Task: estimate the PBE0@PBE result for a sheet of PbSnO2 (P4/nmm) (2 layers).
Answer: E_vac − E_VBM 6.27 eV

Q: What does DFT (PBEsol) give for the ordered Mg0.25Zn0.75S0.5Se0.5 (11-20) surface (P3m1, no. 156) (3.9 Å thin film)?
A: The E_vac − E_VBM is 6.27 eV.

Task: estimate the PBE0@PBE result for the anosovite-type Ta3N5 (001) surface (20.7 Å thin film).
Answer: E_vac − E_VBM 5.83 eV
Experimentally, Ta3N5 (orthorhombic, Cmcm) has an ionisation energy of 6.2 eV (nanostructure, UPS).

Task: estimate the DFT-LDA result for a sheet of ZrSSe (R3m) (1 layer) (remark: doubtful).
Answer: E_vac − E_VBM 6.71 eV

Task: estimate the DFT-LDA result for a substitutional Bi impurity at the S site (BiS) in a sheet of ordered AlSe0.5S0.5 (1 in every 8 substituted) (remark: doubtful).
Answer: E_vac − E_VBM 5.56 eV

Task: estimate the HSE06 hybrid DFT result for the rock-salt KF (001) surface (21.2 Å thin film).
Answer: E_vac − E_VBM 7.56 eV
In the lab, KF (Fm-3m) shows an ionisation energy of 10.44 eV (photoelectric threshold).

Q: What does HSE06@PBE give for a 2D sheet of ordered GaTe0.5Se0.5 (R3m, no. 160) (3 layers thick) (remark: doubtful)?
A: The E_vac − E_VBM is 4.80 eV.

Task: estimate the DFT (PBEsol) result for the (11-20) surface of SnGeSi (P3m1) (4.2 Å film, hydrogen-capped).
Answer: E_vac − E_VBM 4.94 eV